Computed values

* rhombohedral SrAg2Se2 (R-3m): BLYP volume 26.4 Å³ per atom
* triclinic AgSO4 (silver(II) sulphate) (P-1): MACE-MPA-0 (machine-learned potential) volume 15.0 Å³ per atom
* monoclinic TeSe5 (C2): LDA volume 24.3 Å³ per atom
* cubic MgZrPtAg (F-43m): GGA-PBEsol volume 17.6 Å³ per atom
* tetragonal Al3P2Sb (I-4m2), (001) in-plane biaxial strain of -2%: PET-OMat-S (machine-learned potential) volume 23.2 Å³ per atom
* hexagonal AgAu2Al (P63/mmc): r2SCAN+SOC volume 17.8 Å³ per atom
* Ti2Ge3C5 (P3m1): GGA-PBEsol volume 12.3 Å³ per atom
* cubic NbCo2Zn (Fm-3m), (001) in-plane biaxial strain of +2.4%: HSE (remark: doubtful) volume 14.3 Å³ per atom
* tetragonal InPtPd2 (P4/mmm): r²SCAN volume 16.0 Å³ per atom
* Ga2AsN (Cm): r²SCAN volume 16.2 Å³ per atom
* tetragonal TaPt (P4/nmm): rMS-RPBEl volume 16.5 Å³ per atom
* CaSc2O4 (P21/m): GGA-PBEsol volume 12.8 Å³ per atom [lab value: CaSc2O4 (Pnma): volume 12.20 Å³/atom (diffraction)]